Calculated properties

compound & symmetry & system & theory & remark & result & experimental value \\
\hline
MgTe & P42/mnm & - & r²SCAN & - & calculated direct band gap 3.078 eV & MgTe (zincblende, F-43m): band gap = 3.4 eV (direct, low temperature) \\
Sr3B2O6 & #167 & - & MS1 & - & mean atomic volume 13.9 Å³ per atom & volume = 13.48 Å³/atom (diffraction) \\
NbWRe2Te8 & #25 & - & r²SCAN & - & calculated E_g 0.00 eV & - \\
Sc3ZnC & #63 & - & vdW-DF2 & - & calculated E_g 0.00 eV & - \\
PdTiNi2Ge2 & P-6m2 & - & PET-OMat-S (machine-learned potential) & without LO-TO splitting & highest phonon wavenumber at q = 0 (without LO–TO splitting) 278 cm^-1 & - \\
Cs2GeCl5Br & #107 & - & LDA & - & m_e* 0.56 m₀ & - \\
Ti3CoS6 & #146 & ordered, space group R3, 55% unlike pairs & v2-sregTM & - & largest atomic spin magnetic moment 1.775 μ_B & - \\
MnFePd2 & #139 & lattice fixed to that of TiFePd2 & r²SCAN & - & average nearest-neighbor distance ⟨d_NN⟩ 2.724 Å; average of the 12 shortest interatomic distances from the Mn site 2.727 Å & - \\
WTiSi2 & Pmn21 & -1.2% biaxial strain in the (010) plane & PET-MAD-S 1.6 (machine-learned potential) & doubtful: it relaxed to a cell whose proportions differ from the given one's by over 8% & energy difference ΔE with respect to the unstrained lattice 4.352 meV atom⁻¹; direction-averaged in-plane stress σ_ip (positive for tension) -3.961 GPa & - \\
VO & #129 & - & r²SCAN & - & cell length a 2.841 Å; c-axis lattice parameter 4.383 Å; volumetric mass density 6.286 g cm⁻³; average nearest-neighbor distance ⟨d_NN⟩ 2.064 Å & VO (Fm-3m): density = 5.758 g/cm³ \\
Mg2Zr2PdPtIn2 & #115 & - & SevenNet-l3i5 (machine-learned potential) & - & lowest optical phonon frequency at Γ (imaginary shown as negative) -43.08 cm^-1 & - \\
SnGeSi6 & #1 & - & PET-OMat-S (machine-learned potential) & - & mean atomic volume 22.4 Å³ per atom & - \\